Simulation summary

| Compound | Space group | System | Functional | Remark | Atomic volume [A^3/atom] | measured |
|---|---|---|---|---|---|---|
| manganese metagermanate ilmenite | - | (0001)-plane biaxial strain: -1.5% | rigid-ion Morse (force field) | - | 10.3 | unstrained MnGeO3 (Pbca): volume 12.07 Å³/atom (diffraction) |
| orthorhombic palladium antimonide (PdSb) | Cmcm | - | r2SCAN | - | 20.6 | PdSb (P63/mmc): volume 20.10 Å³/atom (diffraction) |
| tetragonal dicalcium manganate (Ca2MnO4) | I4/mmm | - | PBEsol | not the ground state | 11.4 | - |
| Ti4NbMo3Fe4 | P2/m | at 16 GPa | r2SCAN | - | 13.6 | - |
| hexagonal lithium monoboride (LiB) | P63/mmc | - | r2SCAN | - | 10.8 | - |
| orthorhombic Eu2BiSb2 | Immm | uniaxially strained by +1% along [010] | PET-OMat-S (machine-learned potential) | - | 32.2 | - |
| FeGaO3 | P63/mmc | spins parallel | LDA+U | - | 10.1 | - |
| orthorhombic ordered In0.8Al0.2P0.8Sb0.2 | Imm2 | - | MACE-MPA-0 (machine-learned potential) | - | 26.9 | - |
| rhombohedral LaLuCu2O6 | R32 | at 4 GPa | PBEsol | - | 10.7 | - |
| TiRuRhIn | F-43m | - | HSE06 | - | 15.2 | - |
| L10 AuCu | P4/mmm | - | r2SCAN+SOC | - | 14.4 | volume 14.39 Å³/atom (diffraction) |
| TeI4 | I41/amd | - | rev-vdW-DF2 | - | 41.7 | - |
| monoclinic ZrVSi2O7 | C2 | spin-restricted | r2SCAN | - | 11.4 | - |
| tetragonal ordered Hf0.5Ti0.5IrCoGa | P-4m2 | - | r2SCAN | - | 14.2 | - |
| hexagonal Cu7Au | P-6m2 | - | EAM (force field) | - | 12.6 | - |
| Rh3IrAl4 | P4/mmm | at 5 GPa | LAK | - | 13.3 | - |
| orthorhombic CuCoSnS4 | Imma | - | PET-OMat-S (machine-learned potential) | - | 18.1 | - |
| orthorhombic CrRuP | Pnma | - | SevenNet-l3i5 (machine-learned potential) | - | 13.1 | - |
| tetragonal Zn2InSb2 | I4/mmm | (110)-plane biaxial strain: -1.2% | PBEsol | - | 23.5 | - |
| monoclinic ordered Zr0.5Ti0.5S2 | P2/m | (100)-plane biaxial strain: -3% | optB88-vdW | - | 20.4 | - |
| trigonal Mg4Ta2O9 | P-3 | - | PBEsol | - | 11.2 | Mg4Ta2O9 (P-3c1): volume 10.82 Å³/atom (diffraction) |
| hexagonal potassium fluorozirconate (K2ZrF6) | P-62m | - | PBEsol | - | 13.7 | K2ZrF6 (Cmcm): volume 14.46 Å³/atom (diffraction) |
| rhombohedral Mo3Pt2Cu3 | R32 | - | r2SCAN | - | 14.5 | - |
| cubic TiAl7 | Fm-3m | (001)-plane biaxial strain: +1% | OFR2 | - | 15.9 | - |